DFT-PBE predicts that an indium-for-zinc substitution in ZnCr2S4 (zinc thiochromite) [I4_1/amd, tetragonal] (1 out of 4) has a lattice constant a of 7.139 Å, a c-axis lattice parameter of 10.09 Å, an average nearest-neighbor distance at the 4-coordinate dopant site of 2.487 Å and a per-atom volume change ΔV/V0 of 1.762 %. rev-vdW-DF2 gives a silicon-for-arsenic substitution in lautite (CuAsS) [Pnma, orthorhombic] (1 out of 8) (remark: doubtful: it includes the strain energy of another functional's geometry) an energy of substitution of -0.4 eV. PBE+D3 predicts that In3AsSb2 [Imm2, orthorhombic] has an E_form of -0.2 eV/atom. HSE06@PBE gives a (11-20)-oriented surface of wurtzite magnesium telluride [P6_3mc, hexagonal] (11.4 Å thick film) an ionization potential (IP) of 6.3 eV. DFT-PBEsol predicts that Ba2Sr2HfNbTi2O12 [P-4m2] (remark: doubtful: the cell and its end members may not have kept one structure) has an alloy formation enthalpy from the P4/nmm parent compounds BaSrHfTiO6 and BaSrNbTiO6 of 1.166 meV atom⁻¹. DFT-PBEsol predicts that Co substituting for Pt (site 3 of 4) in NbMoPt4Si6 [Pm] (1 in 8) has a lattice constant a of 5.438 Å, a unit-cell edge length b of 3.505 Å, a c-axis lattice parameter of 9.180 Å, an average nearest-neighbor distance at the 5-coordinate dopant site of 2.349 Å and a per-atom volume change ΔV/V0 of -1.428 %. PBE0@PBE predicts that a (001)-oriented surface of cotunnite-type zirconia (9.7 Å thick film) has a calculated VBM–CBM gap of 6.1 eV. As measured, bulk ZrO2 (phase not stated) has a band gap of 5.6 eV. DFT (LDA) gives a sheet of ThTe2I2 [C2/m] (2 layers) an electron affinity χ of 4.6 eV. PET-OMAD-S+D3(BJ) (machine-learned potential) gives a chlorine-for-sulfur substitution (site 4 of 5) in Ba4Se3S5 [P1, triclinic] (1 out of 15) an energy of substitution of -0.8 eV. DFT (LDA) gives the (110) surface of half-Heusler ScAuSn [F-43m] (6.9 Å film) an E_vac − EF of 4.5 eV. DFT (r2SCAN) predicts that a neutral Rb vacancy in vacancy-ordered double perovskite Rb2WCl6 [Fm-3m] (36-atom cell) has an average outward relaxation of the first-neighbor shell around the defect of 0.012 Å and a max. displacement of host atoms of 0.044 Å. PBE+D4 predicts that carobbiite (potassium fluoride) has an atomic volume of 20 A^3/atom. In experiments on KF (Fm-3m), the volume is 19.11 Å³/atom (diffraction). DFT-PBEsol gives a (010)-oriented surface of Pb3Se2Te [P2_1/m, monoclinic] (6.6 Å thick film) an E_surf of 0.5 J m⁻². DFT-PBEsol gives NbSiC2 [P6_3mc, hexagonal] a density of states within about 0.2 eV of the Fermi energy of 0.428 states/eV per atom. DFT-PBE gives a (11-20) film of Ga2Y (approximately 8 Å thick, with B on the outermost Ga sites) an average nearest-neighbor distance of 2.151 Å, a thickness t measured between outermost atomic centres of 5.607 Å and a minimum distance d_min from a substitution site to any atom in the rest of the slab of 2.099 Å. hybrid DFT (HSE06) predicts that a (010) film of InScN2 (approximately 9 Å thick, with Y on the outermost Sc sites) has an electron affinity χ of 1.7 eV. DFT-PBE gives the (001) surface of reidite (ZrSiO4) [I41/a] (8.0 Å film) an ionization potential (IP) of 7.4 eV. DFT-PBE predicts that a bismuth-for-selenium substitution in MgBaSe2 [R-3m, rhombohedral] (1 out of 14) has an energy of substitution of 3.1 eV. DFT-PBEsol gives Zn2Mg3O5 [C2/m, monoclinic] a bulk modulus B of 171 GPa. DFT-PBEsol predicts that a (110)-oriented surface of silicon-II (21.9 Å thick film) has an average nearest-neighbor distance of 2.462 Å, a slab thickness d between the centres of the outermost atoms of 20.27 Å and a shortest interatomic contact of 2.425 Å. DFT (LDA) predicts that a (001)-oriented surface of B1 indium nitride (11.6 Å thick film) has a density of states within about 0.2 eV of the Fermi energy of 0.175 states/eV per atom. DFT-PBEsol predicts that Cu3TaTe4 [P-43m] has an atomic volume of 25 A^3/atom. DFT-PBE gives HfSTe [P3m1] a density of states within about 0.4 eV of the Fermi energy of 0.203 states/eV per atom. DFT-PBEsol gives a (100) film of NiRu (slab thickness ca. 8 Å, Miller indices {111} referred to the underlying cubic lattice) a density of states within about 0.2 eV of the Fermi energy of 1.423 states/eV per atom. HSE03 gives a (110)-oriented surface of zinc-blende boron arsenide (15.2 Å thick film) an electron affinity χ of 4.6 eV. revPBE gives a neutral silicon antisite on the phosphorus site in chalcopyrite magnesium silicon phosphide (periodic cell with 32 atoms) a total spin magnetic moment of the cell of 1 μB and a largest local magnetic moment (spin contribution) of 0.191 μB. DFT-PBE gives the (100) surface of rutile MoO2 [P42/mnm] (11.7 Å film) an E_vac − EF of 4.7 eV. As measured, MoO2 (P21/c) has a work function of 5.9 eV (photoemission spectroscopy). optB86b-vdW gives a germanium-for-silicon substitution (next to 3 Co, 1 Ni and 1 Si) in NiCoHfSi2 [C2/m, monoclinic] (1 out of 12) a density of states within about 0.4 eV of the Fermi energy of 0.635 states/eV per atom. DFT-PBEsol predicts that a silver-for-silicon substitution in SiO2 (silica) [I4_1/amd, tetragonal] (1 out of 10) has a lattice constant a of 3.586 Å, a c-axis lattice parameter of 8.573 Å, an average nearest-neighbor distance at the 6-coordinate dopant site of 1.983 Å and a per-atom volume change ΔV/V0 of 4.928 %. DFT-PBEsol predicts that a neutral tin antisite on the silicon site (next to 4 Si) in SnSi3 [P-4m2, tetragonal] (32-atom cell, Sn-rich growth conditions) has a ΔEf of 0.3 eV. DFT-PBEsol predicts that a (11-20)-oriented surface of InScYN3 [P3m1, trigonal] (6.6 Å thick film) has an ionization potential (IP) of 3.8 eV. DFT (r2SCAN) gives a neutral silicon antisite on the germanium site (site 2 of 2) in GeSi6 [Cm, monoclinic] (periodic cell with 42 atoms) a calculated widest gap in the density of states around EF of 0.732 eV and a calculated HOMO-LUMO gap of 0.732 eV.